Calculated properties

At the BEEF-vdW level, Rb2CaZn2Se4 (C2/m, #12) (remark: doubtful: it includes the strain energy of another functional's geometry) shows an E_f of -1.22 eV/atom.
According to SOGGA11, Ru5Ni3 (C2/m, #12) (remark: doubtful: it includes the strain energy of another functional's geometry) has an E_f of 0.17 eV/atom.
At the PET-MAD-S 1.6 (machine-learned potential) level, BaSr3Mg2S4Br4 (Amm2, #38) shows an E_f of -2.24 eV/atom.
According to rVV10, InSb5Te9 (Cm, #8) has an E_f of -0.14 eV/atom.
According to DFT (LDA), CaGa2SiN4 (I-42m) (remark: doubtful: it includes the strain energy of another functional's geometry) has an E_f of -1.04 eV/atom.
According to DFT-r2SCAN, Ca2MgZnN (P4/mmm) has an E_f of -0.51 eV/atom.
According to PET-OMat-S (machine-learned potential), AgTeSe4 (P2/c, #13) has an E_f of 0.05 eV/atom.
According to DFT-PBEsol, δ′-SrSiO3 (P21/c) has an E_f of -3.06 eV/atom. In experiments on SrSiO3 (C2/c), the formation enthalpy is -1633 kJ/mol (298 K, Kubaschewski's thermochemical tables).
At the DFT-PBEsol level, Mo4Co3NiGe4 (Pm, #6) shows an E_f of -0.23 eV/atom.
At the DFT-HSE06 level, TaMo3Se6Te2 (P-6m2, #187) (remark: doubtful: it includes the strain energy of another functional's geometry) shows an E_f of -0.61 eV/atom.
According to vdW-DF-cx, La2PtN2 (I4/mmm) (remark: doubtful: it includes the strain energy of another functional's geometry) has an E_f of -1.41 eV/atom.
At the SCAN+rVV10 level, Al6P2As3Sb (Pmm2) shows an E_f of -0.54 eV/atom.